Computed values

When CrN2 (P63/mmc) is measured, the bulk modulus is 286 GPa (in situ high-pressure X-ray diffraction). At the r²SCAN level, CrN2 in P-6m2 shows a bulk modulus of 347 GPa.

According to r2SCAN+U, Nb1 O4 Ti1 in #4 has an average volume per atom of 10.5 Å^3/atom.

At the r²SCAN level, LiSr2AgB2S6 in P21/c shows a calculated Eg of 2.77 eV.

According to r2SCAN+rVV10, a (110) slab of As2 Ca1 In4 Sb2 Sr1 in #11 has an E_surf of 0.69 J m-2.

According to r²SCAN, Co1 Ge2 Nd2 in #12 has an average volume per atom of 21.9 Å^3/atom.

At the r2SCAN+DMFT at 600 K with a fixed double counting, paramagnetic, from the conductivity under 0.5 eV level, B2 Fe1 Ni1 in #11 (double counting: fixed, bands: r2scan, kelvin: 600, wavelength: 5000) shows a DMFT plasma frequency from the optical conductivity below 0.5 eV of 3.26 eV.

According to r²SCAN, a (210) slab of Be1 Ge1 Mg1 N4 Si1 in #7 (remark: may be polar) has an E_surf of 2.12 J m-2.

Experiment gives RhTe2 (Pa-3) a volume of 22.27 Å³/atom (diffraction). According to r²SCAN, CdI2-type RhTe2 has an average volume per atom of 24.7 Å^3/atom.

Experiment gives Bi1 Li1 O2 (Ibam) a volume of 14.51 Å³/atom (diffraction). At the r2SCANh level, Bi1 Li1 O2 in #15 shows an average volume per atom of 15.2 Å^3/atom.

According to r2SCAN+rVV10, Ag1 Po2 Tm1 in #164 has a shear modulus of 20 GPa and a Young modulus of 53 GPa.

According to r²SCAN, a (112) slab of O5 P2 in #62 has an E_surf of 0.47 J m-2.

According to DD-RSH-CAM with spin-orbit coupling, Be5 Hg1 I12 in #23 has a calculated smallest vertical gap relative to the band gap Eg, both from DD-RSH-CAM of 0.00 eV.

At the r²SCAN level, Ca2 O8 Sn3 in #166 shows a calculated Eg of 3.07 eV.

At the r²SCAN level, Fe2 Ga1 Mo3 N1 in #227 shows a bulk modulus of 252 GPa.

According to HSE06, B1 Be18 Cu1 Se20 in #121 has a mass per unit volume of 4.42 g/cm^3 and a formation energy ΔEcp relative to the most competing phases of 8 meV per atom.

At the r2SCAN+rVV10 level, Hg3TaW2S6 in P-62m shows a total magnetic moment per atom of 0.00 μB per atom.

At the r2SCAN+U level, a (111) slab of Cs2 Mn2 O5 Rb4 in #136 (remark: may be polar) shows an E_surf of 0.29 J m-2.

At the r2SCAN+rVV10 level, the (411) surface of Hg3Te2I2 in I213 (remark: perhaps lowered by a distortion) shows an E_surf of 0.32 J m-2.

At the HSE06 with independent particles, at long wavelengths level, F6 Fe1 Rb1 in #148 (wavelength: 193) shows a static refractive index (HSE06, independent-particle approximation) of 1.71 and a static-limit birefringence Δn(0) at the HSE06 independent-particle level of 0.010.

At the HSE06+D3 level, C1 S2 Ta2 in #156 shows a mass per unit volume of 9.80 g/cm^3 and a formation energy ΔEcp relative to the most competing phases of -33 meV per atom.

According to r2SCAN+rVV10, Ag1 Li1 Mg1 Si1 in #216 has a bulk modulus of 69 GPa.

At the r²SCAN level, Be2GeO4 in Pc (temperature: 300) shows a lattice contribution to the c-axis thermal conductivity at room temperature from Boltzmann transport theory at the r2SCAN level of 57.87 W m-1 K-1 and a r2SCAN lattice thermal conductivity to linear CTE ratio κL/α at room temperature of 12.66 MW/m.

According to r²SCAN, Ga1 Li1 Nb1 Rh1 in #216 has a shear modulus of 82 GPa and a Young modulus of 211 GPa.

At the r2SCAN+rVV10 level, Mn1 Si4 Te2 in #164 shows an average volume per atom of 23.5 Å^3/atom.

According to r²SCAN, Hf3C2O in C2/m has a bulk modulus of 231 GPa.

According to a learned potential, harmonic, on a structure that the potential relaxed and DFT didn't, Cu1 Ge1 Mo6 in #200 (element: Ge) has a frequency of the softest zone-centre optic mode with a machine-learning interatomic potential (negative when imaginary) of 144 1/cm, a MLIP highest zone-center phonon frequency without the non-analytical correction of 283 1/cm, a phonon ω_min over cell-doubling q (ML potential, < 0 if imaginary) of 95 1/cm, a frequency of the most unstable phonon mode with a machine-learned interatomic potential (negative, or 0 if all modes are stable) of 0 1/cm, a highest phonon frequency from a machine-learned interatomic potential of 301 1/cm and an average phonon frequency from a machine-learning interatomic potential of 192 1/cm.

At the r2SCAN+rVV10 level, TiBi4 in P4/mcc shows a mass per unit volume of 9.99 g/cm^3, a formation energy ΔEcp relative to the most competing phases of 70 meV per atom, an energy of cohesion of 3.05 eV per atom and a density of states at the Fermi level of 0.67 per eV per atom.

At the r²SCAN level, a (103) slab of Al1 Ge3 Ir3 in #92 (remark: may be polar) shows an E_surf of 1.55 J m-2.

According to r2SCAN+U, MoSiO4 in I41/amd (no spin) has an average volume per atom of 10.5 Å^3/atom.

According to Boltzmann equation in r2SCAN+rVV10, Be3 Se2 Te1 in #144 (temperature: 300) has a Tr(κL)/3 at room temperature from DFT (r2SCAN) and the Boltzmann transport equation of 36.90 W m-1 K-1, a κ_lat along the lowest-conductivity axis (T = 300 K, r2SCAN+rVV10) of 36.6 W m-1 K-1, a max/min LTC anisotropy at room temperature (DFT-r2SCAN + BTE) of 1.01, a mean fractional phonon linewidth at room temperature from r²SCAN Boltzmann transport calculations of 0.25 % and a wave-like tunneling fraction of the lattice thermal conductivity at room temperature from the Boltzmann transport equation with r2SCAN of 0.47 %.

According to Boltzmann equation in r2SCAN, N4 W1 Zn3 in #215 (temperature: 300) has a Tr(κL)/3 at room temperature from DFT (r2SCAN) and the Boltzmann transport equation of 41.97 W m-1 K-1, a lowest directional κL at room temperature (r2SCAN) of 42.0 W m-1 K-1, a max/min LTC anisotropy at room temperature (DFT-r2SCAN + BTE) of 1.00, a mean fractional phonon linewidth at room temperature from r²SCAN Boltzmann transport calculations of 0.53 % and a wave-like tunneling fraction of the lattice thermal conductivity at room temperature from the Boltzmann transport equation with r2SCAN of 0.60 %.

At the r2SCANh level, O3 Pa1 Tl1 in #221 shows an average volume per atom of 16.7 Å^3/atom.